We ran HSE06 on half-Heusler lithium zinc arsenide and found that its calculated lowest direct band-gap energy E_dir is 1.660 eV. Experiment gives LiZnAs (F-43m) a band gap of 1.51 eV.
We ran rSCAN on zinc-blende cadmium(II) sulfide (pressurized to 2 GPa) and found that its calculated lowest direct band-gap energy E_dir is 1.567 eV. When CdS (zincblende, F-43m) at ambient pressure is measured, the band gap is 2.4 eV (300 K, direct).
When scheelite-type potassium tetraoxotechnetate(VII) is calculated with B3LYP, the calculated lowest direct band-gap energy E_dir is 5.089 eV.
We ran PBEsol on Sc2InN3 (P-3m1) and found that its calculated lowest direct band-gap energy E_dir is 2.060 eV.
We ran LDA on 6H-carborundum and found that its calculated lowest direct band-gap energy E_dir is 3.084 eV. In experiments on SiC (cubic, F-43m), the smallest direct gap is 6.0 eV (300 K).
When ordered Mg0.5Zn0.5Se (P-4m2) is calculated with HSE06@PBE, the calculated lowest direct band-gap energy E_dir is 2.824 eV.
We ran HSE06@PBE on MgZnO2 (P3m1) (+2% biaxial strain in the (0001) plane) and found that its calculated lowest direct band-gap energy E_dir is 3.571 eV. In the lab, MgZnO2 (alloy, P63mc) shows a band gap of 4.5 eV (film).
When chalcopyrite LiInTe2 (I-42d) is calculated with HSE06@PBE, the calculated lowest direct band-gap energy E_dir is 2.211 eV. When it is measured, the band gap is 1.46 eV (chalcopyrite).
We ran GW (G0W0 from PBE) on zinc-blende cadmium(II) telluride (F-43m) and found that its calculated lowest direct band-gap energy E_dir is 1.431 eV. As measured, CdTe (F-43m) has a band gap of 1.45 eV (bulk).
When MgGeO2 (R-3m) is calculated with PBE0@PBE, the calculated lowest direct band-gap energy E_dir is 3.141 eV.
When cubic trilithium antimonide (-2.25% axial strain along [111] at fixed cross-section) is calculated with LDA (VWN), the calculated lowest direct band-gap energy E_dir is 2.277 eV. Experiment gives Li3Sb (Fm-3m) a smallest direct gap of 3.1 eV (film, optical).
When α-sodium azide is calculated with rSCAN, the calculated lowest direct band-gap energy E_dir is 4.864 eV.